Computed values

r²SCAN predicts that LaPtGa [Pnma] has a theoretical bandgap energy of 0.00 eV. HSE06 predicts that CsAg₂Bi [I4₁/amd] has a theoretical bandgap energy of 0.24 eV. r²SCANh predicts that LiCuO₂ [C2/m] has a theoretical bandgap energy of 1.81 eV. GW (G0W0 from HSE06) predicts that perovskite potassium magnesium hydride (start: HSE06) has a theoretical bandgap energy of 5.41 eV. HSEsol gives cesium monoantimonide (CsSb) [P3₁21] a theoretical bandgap energy of 1.46 eV. As measured, CsSb (P212121) has a band gap of 0.8 eV. r²SCAN+rVV10 predicts that Rb2NiVS4 [Fddd] has a theoretical bandgap energy of 0.50 eV. DD-r²SCANH with spin-orbit coupling predicts that barium hexafluorosilicate (BaSiF₆) [R3̄m] has a theoretical bandgap energy of 13.90 eV. r²SCAN+U gives sodium hexachlorotitanate (Na₂TiCl₆) [P3̄1c] a theoretical bandgap energy of 2.57 eV. r²SCAN gives La₂Mn₃O₉ [Cmmm] a theoretical bandgap energy of 1.02 eV. HSE06 predicts that MgMnS₂ [Pbcn] has a theoretical bandgap energy of 3.15 eV. DD-RSH-CAM with spin-orbit coupling predicts that cubic spinel zinc thioaluminate has a theoretical bandgap energy of 3.85 eV. In experiments on it, the band gap is 3.5 eV (single crystal, 300 K, optical absorption edge). r²SCAN+rVV10 gives NaRh2GaP [Cmcm] a theoretical bandgap energy of 0.00 eV.